Simulation summary

Task: estimate the B3LYP result for ordered BaZr₀.₅Ti₀.₅O₃ (P4mm, tetragonal) ((001) plane strained biaxially by -1.5%).
Answer: computed smallest direct gap 4.447 eV

Q: What does HSE06@PBE give for WTeMo₂O₁₂ (Cm, monoclinic) ((001) plane strained biaxially by -1%)?
A: The computed smallest direct gap is 2.583 eV.

Q: What does GW (G0W0@PBE) give for lanthanum aluminate (P3m1, trigonal) (keeping the LaScO₃ lattice)?
A: The computed smallest direct gap is 3.121 eV.
In the lab, unstrained LaAlO3 (R-3c) shows a band gap of 5.6 eV (single crystal, optical measurement).

Task: estimate the HSEsol result for Bi₅SbSe₂Te₇ (P3m1, trigonal).
Answer: computed smallest direct gap 0.328 eV

Task: estimate the B3LYP result for zinc-blende silicon carbide (+3% biaxial strain in (001), no Poisson relaxation).
Answer: computed smallest direct gap 6.279 eV
In experiments on unstrained SiC (cubic, F-43m), the smallest direct gap is 6.0 eV (300 K).

Q: What does HSE06 give for HfNiGe (F4̄3m, cubic) ((001) plane strained biaxially by -1%)?
A: The computed smallest direct gap is 1.614 eV.

Q: What does RPBE give for rhombohedral KNbO3 (R3m) (-2% uniaxial strain along [11-20])?
A: The computed smallest direct gap is 2.735 eV.

Q: What does r2SCAN give for tungsten disulfide (P6₃/mmc, hexagonal) ((0001) plane strained biaxially by +2.4%)?
A: The computed smallest direct gap is 1.624 eV.
In experiments on WS2 (P63/mmc), the smallest direct gap is 1.97 eV (roughly, as the A exciton's energy, at an unstated temperature, by spectroscopic ellipsometry, on exfoliated multilayer flakes).

Task: estimate the revTPSS result for Ru4GeSi3 (R3).
Answer: computed smallest direct gap 0.305 eV

Q: What does GW (G0W0@PBE) give for GeSi2 (Imm2)?
A: The computed smallest direct gap is 1.559 eV.

Q: What does HSEsol give for HgS (P63mc)?
A: The computed smallest direct gap is 0.363 eV.
Experimentally, HgS (P3121) has a band gap of 2.0 eV (red form).

Q: What does HSE06@PBE give for ordered Sn₀.₅Ge₀.₂₅Si₀.₂₅O₂ (Cmmm, orthorhombic) (uniaxial [010] strain of +1.5%)?
A: The computed smallest direct gap is 3.187 eV.